Li₂YAlSeS₃ (Pm), in the unit cell of Li₂YScSeS₃ by DFT (r2SCAN) => computed minimum direct band gap 2.142 eV
magnesium orthosilicate (Mg₂SiO₄) (Fd3̄m), biaxial ε_∥ = -2.4%, (001) plane by hybrid DFT (HSE06) => computed minimum direct band gap 7.277 eV [experiment: unstrained Mg2SiO4 (forsterite, olivine, Pnma): band gap = 8.8 eV (approximate)]
ordered PbS₀.₅Se₀.₅ (I4₁/amd), at 2 gigapascals by hybrid DFT (HSE06) => computed minimum direct band gap 0.661 eV [experiment: PbS0.5Se0.5 (alloy, Fm-3m) at ambient pressure: band gap = 0.33 eV (300 K)]
CsLi₂P (R3̄m) by GW (G₀W₀@HSE06) => computed minimum direct band gap 1.920 eV
AuBO₂ (Fmmm) by HSE12s => computed minimum direct band gap 2.668 eV, directionally averaged hole effective mass (harmonic mean) 0.928 m0
NbBiO5 (P4/n) by hybrid DFT (HSE06) => computed minimum direct band gap 2.181 eV
Hf₃S₂SeTe₃ (R3) by hybrid DFT (HSE06) (remark: doubtful) => computed minimum direct band gap 1.243 eV
Sr₄Ti₃O₁₀ (I4/mmm), biaxial ε_∥ = +0.5%, (001) plane by LC-ωPBE+SOC => computed minimum direct band gap 8.830 eV
CuAlGe₂O₆ (R3), at 8 gigapascals by optB88-vdW => computed minimum direct band gap 0.503 eV
B₂NAs (P4̄m2) by ωB97X => computed minimum direct band gap 5.618 eV
KNa₂Bi (Fm3̄m), in the unit cell of KNa₂Sb by SCAN => computed minimum direct band gap 0.593 eV
KCaBiI₆ (P312), biaxial ε_∥ = -0.8%, (0001) plane by hybrid DFT (HSE06) => computed minimum direct band gap 3.685 eV
SrAcGaO4 (I4mm), on the lattice of SrAcAlO4 by r2SCAN+D4 => computed minimum direct band gap 4.056 eV
magnesium sesquicarbide (Mg₂C₃) (C2/m) by DFT (r2SCAN) => computed minimum direct band gap 2.634 eV
NaScSeTe (I212121) by MN12-SX => computed minimum direct band gap 3.128 eV
Lu₃O₄Br (P4/mmm) by LDA (VWN) => computed minimum direct band gap 1.535 eV
ordered AlP₀.₅Sb₀.₅ (R3m), under uniaxial strain of +0.75% in the [0001] direction by hybrid DFT (HSE06) => computed minimum direct band gap 1.242 eV, strain energy per atom 0.550 meV per atom, uniaxial normal stress (compression negative) 0.951 GPa
ordered Mg₀.₇₅Zn₀.₂₅Te (P4̄3m) by PBE0 => computed minimum direct band gap 3.369 eV
YAgOSe (R3̄m) by mBJ => computed minimum direct band gap 1.827 eV
Y₂AlN₃ (Immm), biaxial ε_∥ = +1.6%, (010) plane by hybrid DFT (HSE06) => computed minimum direct band gap 2.276 eV
Be₄Zn₄S₅Se₃ (P3m1) by r2SCANh => computed minimum direct band gap 3.323 eV
ordered Cd₀.₂Zn₀.₈S (R3m) by hybrid DFT (HSE06) => computed minimum direct band gap 2.711 eV [experiment: Cd0.2Zn0.8S (alloy, F-43m): band gap = 3.25 eV (film, 190 nm, optical absorption)]
BaCaBiTaO₆ (R3) by SOGGA11-X => computed minimum direct band gap 6.084 eV
tantalum pentoxide (Ta₂O₅) (C2/m) by hybrid DFT (HSE06) => computed minimum direct band gap 4.904 eV [experiment: Ta2O5 (Amm2): band gap = 4.0 eV (powder, diffuse reflectance)]
CuPt-ordered GaP₀.₅As₀.₅, +1% (0001) biaxial strain, out-of-plane dimension fixed by hybrid DFT (HSE06) => computed minimum direct band gap 1.747 eV [experiment: GaP0.5As0.5 (alloy, F-43m): smallest direct gap = 2.04 eV (polycrystal, 1e+17 carriers per cm³, 300 K, electroreflectance)]
Sr2ThLi2S5 (C2/m) by HISS+SOC => computed minimum direct band gap 3.089 eV, directionally averaged hole effective mass (harmonic mean) 0.647 m0
Sr₂TaNbF₁₄ (Pm), biaxial ε_∥ = -1.5%, (001) plane by DFT (r2SCAN) => computed minimum direct band gap 5.492 eV
Mg₆CdO₇ (Immm), in the unit cell of Mg₆ZnO₇ by hybrid DFT (HSE06) => computed minimum direct band gap 5.218 eV
β-vanadium pentoxide by HSEsol => computed minimum direct band gap 3.156 eV [experiment: V2O5 (Pmmn): smallest direct gap = 2.3 eV (powder, diffuse reflectance)]
Al₂AsBi (I4̄2d), in the unit cell of Ga₂AsBi by hybrid DFT (HSE06) => computed minimum direct band gap 1.354 eV
alpha-CF4 (C2/c) by HSE06+D3 => computed minimum direct band gap 11.86 eV
ordered Ge₀.₅Si₀.₅O₂ (Cmmm), biaxial ε_∥ = +1%, (001) plane by hybrid DFT (HSE06) => computed minimum direct band gap 5.113 eV